Computed values

[DFT-r2SCAN] Li2GeWO6 (space group R3): calculated smallest direct gap including spin–orbit coupling (SOC) = 3.25 eV
[r2SCAN+rVV10] SrIBr2 (space group C2/m): calculated smallest direct gap including spin–orbit coupling (SOC) = 1.88 eV
[DFT-r2SCAN] PbCu2SiS4 (space group P3221): calculated smallest direct gap including spin–orbit coupling (SOC) = 0.93 eV
[DFT-r2SCAN] BiMgO2F (space group P21/m): calculated smallest direct gap including spin–orbit coupling (SOC) = 4.01 eV
[DFT-r2SCAN] HgCd2O3 (space group R-3m): calculated smallest direct gap including spin–orbit coupling (SOC) = 0.66 eV
[r2SCAN+rVV10] TlScSn2Cl8 (space group P-1): calculated smallest direct gap including spin–orbit coupling (SOC) = 3.18 eV
[r2SCAN+rVV10] CsNa2BiBr6 (space group R3): calculated smallest direct gap including spin–orbit coupling (SOC) = 2.75 eV
[DFT-r2SCAN] LiVO2(TeO3) (space group P212121): calculated smallest direct gap including spin–orbit coupling (SOC) = 3.03 eV
[r2SCAN+rVV10] BaYAuSe3 (space group Pnma): calculated smallest direct gap including spin–orbit coupling (SOC) = 0.94 eV
[r2SCAN+rVV10] RhICl2 (space group C2/m): calculated smallest direct gap including spin–orbit coupling (SOC) = 1.27 eV
[r2SCAN+rVV10] Rb2AuH (space group Cmcm): calculated smallest direct gap including spin–orbit coupling (SOC) = 0.56 eV
[r2SCAN+rVV10] Rb2HfS4 (space group Pbca): calculated smallest direct gap including spin–orbit coupling (SOC) = 2.45 eV
[r2SCAN+rVV10] Na4RaSb2 (space group R-3m): calculated smallest direct gap including spin–orbit coupling (SOC) = 1.03 eV
[r2SCAN+rVV10] HgS (mercury(II) sulfide) (space group Fddd): calculated smallest direct gap including spin–orbit coupling (SOC) = 0.66 eV; vs expt.: HgS (P3221): band gap 2.0 eV
[r2SCAN+rVV10] PbLaBr5 (space group P21/m): calculated smallest direct gap including spin–orbit coupling (SOC) = 2.94 eV
[r2SCAN+rVV10] Cs2ThI4Br2 (space group C2/m): calculated smallest direct gap including spin–orbit coupling (SOC) = 3.49 eV